{"compound": "MoW2Si6", "space_group": "Immm", "system": "Ge-for-Si substitution (next to 2 Mo, 5 Si and 3 W), 5.56% Ge", "method": "PBE", "unit cell dimension a [Å]": 3.233, "lattice constant b [Å]": 7.890, "lattice parameter c [Å]": 9.699, "mean distance between the dopant and its 10 nearest neighbours [Å]": 2.660, "ΔV/V (per-atom volumes) [%]": 0.696}
{"compound": "hP12-tungsten diboride", "space_group": "P6_3/mmc", "system": "P-for-B substitution (site 1 of 3), 1 in 32", "method": "PBEsol", "unit cell dimension a [Å]": 3.015, "lattice parameter c [Å]": 14.03, "mean distance between the dopant and its 3 nearest neighbours [Å]": 1.997, "ΔV/V (per-atom volumes) [%]": 1.334}
{"compound": "Mg2CdZnO4", "space_group": "P4/mmm", "system": "P substituting for O (next to 2 Cd and 4 Mg), 1 in 16", "method": "r²SCAN", "unit cell dimension a [Å]": 4.469, "lattice parameter c [Å]": 4.459, "mean distance between the dopant and its 6 nearest neighbours [Å]": 2.388, "ΔV/V (per-atom volumes) [%]": 4.749}
{"compound": "Pb3ZrTi2O9", "space_group": "Pmm2", "method": "LDA", "unit cell dimension a [Å]": 3.938, "lattice constant b [Å]": 11.72, "lattice parameter c [Å]": 4.188}
{"compound": "Heusler SnMnNi2", "space_group": "Fm-3m", "system": "In-for-Sn substitution, 12.5% In", "method": "PBEsol", "unit cell dimension a [Å]": 5.962, "mean distance between the dopant and its 8 nearest neighbours [Å]": 2.603, "ΔV/V (per-atom volumes) [%]": -0.004}
{"compound": "NiZrF6", "space_group": "Fm-3m", "system": "Al substituting for Ni, 1 in 4", "method": "PBE", "unit cell dimension a [Å]": 7.960, "mean distance between the dopant and its 6 nearest neighbours [Å]": 1.849, "ΔV/V (per-atom volumes) [%]": -4.285}
{"compound": "ZnHgSeTe", "space_group": "R3m", "method": "PBE", "unit cell dimension a [Å]": 4.377, "lattice parameter c [Å]": 21.74}
{"compound": "CdBiO2Br", "space_group": "P21/m", "method": "PBEsol", "unit cell dimension a [Å]": 6.364, "lattice constant b [Å]": 4.183, "lattice parameter c [Å]": 7.581, "density ρ [g/cm^3]": 7.229, "mean distance to the closest neighbouring atom [Å]": 2.278, "conventional-cell β [°]": 99.51}
{"compound": "HfTi4CN4", "space_group": "R3m", "system": "Se-for-N substitution (site 2 of 4), 8.33% Se", "method": "PBE", "unit cell dimension a [Å]": 3.126, "lattice parameter c [Å]": 38.02, "mean distance between the dopant and its 6 nearest neighbours [Å]": 2.478, "ΔV/V (per-atom volumes) [%]": 5.409}
{"compound": "SrCaNb2O6", "space_group": "P4mm", "method": "PBE", "unit cell dimension a [Å]": 5.738, "lattice parameter c [Å]": 4.047, "density ρ [g/cm^3]": 5.103, "mean distance to the closest neighbouring atom [Å]": 2.150, "avg. distance from Sr to its 12 NNs [Å]": 2.869}
{"compound": "BiSb3Se3Te3", "space_group": "Cm", "system": "P substituting for Te (site 3 of 3), 1 in 9", "method": "r²SCAN+D3(BJ)", "unit cell dimension a [Å]": 7.177, "lattice constant b [Å]": 4.147, "lattice parameter c [Å]": 20.10, "mean distance between the dopant and its 3 nearest neighbours [Å]": 2.617, "ΔV/V (per-atom volumes) [%]": -2.034}
{"compound": "gamma-lithium aluminium oxide", "experiment": "a = 5.168, c = 6.256 Å (single crystal, 298 K, single-crystal neutron diffraction), density = 2.55 g/cm³ (γ)", "method": "PBEsol", "unit cell dimension a [Å]": 5.173, "lattice parameter c [Å]": 6.265, "density ρ [g/cm^3]": 2.612, "mean distance to the closest neighbouring atom [Å]": 1.807, "avg. distance from Li to its 4 NNs [Å]": 1.993}
{"compound": "Sb2Se2Te", "space_group": "R3m", "system": "Br-for-Te substitution, under +2% of biaxial strain in the (0001) plane, 1 in 7", "method": "PBE+D3(BJ)", "unit cell dimension a [Å]": 4.189, "lattice parameter c [Å]": 27.99, "mean distance between the dopant and its 3 nearest neighbours [Å]": 3.043, "ΔV/V (per-atom volumes) [%]": -0.065}
{"compound": "Al2GaInN4", "space_group": "P-42m", "system": "O-for-N substitution, 1 in 16", "method": "PBEsol", "unit cell dimension a [Å]": 4.570, "lattice parameter c [Å]": 4.572, "mean distance between the dopant and its 4 nearest neighbours [Å]": 2.045, "ΔV/V (per-atom volumes) [%]": 0.930}
{"compound": "Li2TaNbO6", "space_group": "R3", "system": "W substituting for Nb, 1 in 4", "method": "PBEsol", "unit cell dimension a [Å]": 5.197, "lattice parameter c [Å]": 14.16, "mean distance between the dopant and its 6 nearest neighbours [Å]": 1.982, "ΔV/V (per-atom volumes) [%]": -0.344}
{"compound": "Zr3HfN4", "space_group": "Cmmm", "system": "Nb-for-Hf substitution, 1 in 4", "method": "r²SCAN", "unit cell dimension a [Å]": 6.467, "lattice constant b [Å]": 9.116, "lattice parameter c [Å]": 3.224, "mean distance between the dopant and its 6 nearest neighbours [Å]": 2.299, "ΔV/V (per-atom volumes) [%]": -0.401}
{"compound": "CdCrSTe", "space_group": "P3m1", "method": "PBEsol", "unit cell dimension a [Å]": 3.809, "lattice parameter c [Å]": 6.663, "density ρ [g/cm^3]": 6.428, "mean distance to the closest neighbouring atom [Å]": 2.631, "closest atom–atom distance [Å]": 2.481}
{"compound": "AlGa2In2P5", "space_group": "R3m", "method": "PBE", "unit cell dimension a [Å]": 4.019, "lattice parameter c [Å]": 49.38, "density ρ [g/cm^3]": 3.974, "mean distance to the closest neighbouring atom [Å]": 2.427, "closest atom–atom distance [Å]": 2.377}
{"compound": "cubic barium zirconium oxide", "system": "Ni-for-Zr substitution, 1 in 8", "method": "PBE", "unit cell dimension a [Å]": 4.191, "mean distance between the dopant and its 6 nearest neighbours [Å]": 2.005, "ΔV/V (per-atom volumes) [%]": -2.620}
{"compound": "Mg4TeSe3", "space_group": "P-43m", "method": "PBEsol", "unit cell dimension a [Å]": 6.061}
{"compound": "Al", "system": "(110) film, about 7 Å thick", "method": "PBEsol", "unit cell dimension a [Å]": 2.838, "lattice constant b [Å]": 4.014, "mean distance to the closest neighbouring atom [Å]": 2.772, "z_max − z_min of the atomic positions [Å]": 5.515}
{"compound": "Ni3Co3Fe2", "space_group": "P4mm", "system": "Ru-for-Fe substitution (next to 4 Co and 8 Ni), 12.5% Ru", "method": "PBEsol", "unit cell dimension a [Å]": 3.496, "lattice parameter c [Å]": 6.976, "mean distance between the dopant and its 12 nearest neighbours [Å]": 2.487, "ΔV/V (per-atom volumes) [%]": 0.790}
{"compound": "zinc-blende ZnTe", "system": "P-for-Te substitution, 1 in 16", "method": "PBEsol", "unit cell dimension a [Å]": 6.008, "mean distance between the dopant and its 4 nearest neighbours [Å]": 2.311, "ΔV/V (per-atom volumes) [%]": -2.393}
{"compound": "GaInSe2", "space_group": "P-3m1", "system": "Si-for-Ga substitution, under -1.2% of biaxial strain in the (0001) plane, 1 in 8", "method": "PBE+D3(BJ)", "unit cell dimension a [Å]": 3.847, "lattice parameter c [Å]": 16.46, "mean distance between the dopant and its 4 nearest neighbours [Å]": 2.448, "ΔV/V (per-atom volumes) [%]": -0.728}